At the LDA (VWN) level, hcp Al (uniaxial [0001] strain of +1.6%) shows a calculated E_gap of 0.00 eV. In the lab, unstrained Al (Fm-3m) shows a band gap of 0 eV (a metal, no gap).

At the optB88-vdW level, TaTiVCu in Ama2 shows a calculated E_gap of 0.00 eV.

At the DFT (r2SCAN) level, cubic Cu2Ge in No. 225 shows a calculated E_gap of 0.00 eV.

At the mBEEF level, Al2In in Pmmn (on the lattice of Mg2In) shows a calculated E_gap of 0.00 eV.

According to RS-DDH, tetragonal Cd5OSe4 in No. 119 (constrained to the Cd5OS4 lattice) has a calculated E_gap of 1.39 eV.

At the hybrid DFT (HSE06) level, hexagonal Hf5In in No. 189 shows a calculated E_gap of 0.00 eV.

At the DFT-PBEsol level, rhombohedral Na2SrPbBr6 in No. 146 shows a calculated E_gap of 3.83 eV.

According to TM, B2PSb in P-4m2 has a calculated E_gap of 0.49 eV.

At the evGW@r²SCAN level, monoclinic Cs4AuAgAs2 in No. 12 shows a calculated E_gap of 1.93 eV.

According to DFT (r2SCAN), rhombohedral Ca3Lu4O9 in No. 155 has a calculated E_gap of 3.91 eV.

According to GW (G0W0@PBE), monoclinic BiTeBr in No. 11 has a calculated E_gap of 1.91 eV. Experimentally, BiTeBr (P3m1) has a band gap of 0.54 eV.

According to hybrid DFT (HSE06), orthorhombic ReTiB2 in No. 38 has a calculated E_gap of 0.00 eV.

According to HSE06+D3(BJ), monoclinic K2ThI2Br4 in No. 12 has a calculated E_gap of 4.71 eV.

According to hybrid DFT (HSE06), trigonal Ga4N3Sb in No. 156 has a calculated E_gap of 0.00 eV.

At the optB86b-vdW level, rhombohedral In3GaSe4 in No. 160 shows a calculated E_gap of 0.30 eV.

At the DD-RSH-CAM level, InAl3P4 in I-42m shows a calculated E_gap of 2.43 eV.

According to r²SCAN+SOC, hexagonal WC (under biaxial strain of +3% in the (11-20) plane, other dimensions fixed) has a calculated E_gap of 0.00 eV. In experiments on unstrained WC (P-6m2), the band gap is 0 eV (a metal, no gap).

At the HISS level, tetragonal MgZn4Se5 in No. 119 shows a calculated E_gap of 3.03 eV.

At the BEEF-vdW level, monoclinic ZrO2 in P21/c shows a calculated E_gap of 3.70 eV. Measurements on it find a band gap of 5.5 eV.

According to hybrid DFT (HSE06), tetragonal InGa3As4 in No. 121 (at a pressure of 3 GPa) has a calculated E_gap of 1.25 eV. In experiments on In0.25Ga0.75As (alloy, F-43m), the band gap is 1.18 eV (film, strained on GaAs, optical measurement).

At the N12-SX level, Mg2HgZn3Se6 in P3m1 shows a calculated E_gap of 1.43 eV.

At the hybrid DFT (HSE06) level, Cs2H2FCl3 in Fmm2 (+1.2% uniaxial strain along [100]) shows a calculated E_gap of 6.10 eV.

According to WC, A15 V3Ir in Pm-3n (+1.2% biaxial strain in the (111) plane) has a calculated E_gap of 0.00 eV. Measurements on unstrained V3Ir (A15, Pm-3n) find a band gap of 0 eV (a metal, no gap).

At the r²SCAN+D3(BJ) level, trigonal V2ZrS5Te in No. 156 shows a calculated E_gap of 0.00 eV.

At the HSE03 level, Y2AgGa in Amm2 shows a calculated E_gap of 0.00 eV.

According to r²SCAN+D4, Ca4SSe3 in Cmmm (-3.6% biaxial strain in the (001) plane) has a calculated E_gap of 2.25 eV.

According to DFT-PBEsol, trigonal CsK2I3 in No. 164 has a calculated E_gap of 3.82 eV.

At the hybrid DFT (HSE06) level, tetragonal Zr2Si2TeSe in No. 99 shows a calculated E_gap of 0.00 eV.

At the HSE12 level, trigonal TiMoC in No. 157 shows a calculated E_gap of 0.00 eV.

At the rMS-RPBEl level, tetragonal Ti3Fe2Zn in No. 123 shows a calculated E_gap of 0.00 eV.

According to hybrid DFT (HSE06), monoclinic Na2In3Br4Cl in No. 12 has a calculated E_gap of 2.42 eV.

According to r²SCAN+SOC, hexagonal Ta4NbN5 in No. 187 has a calculated E_gap of 0.00 eV.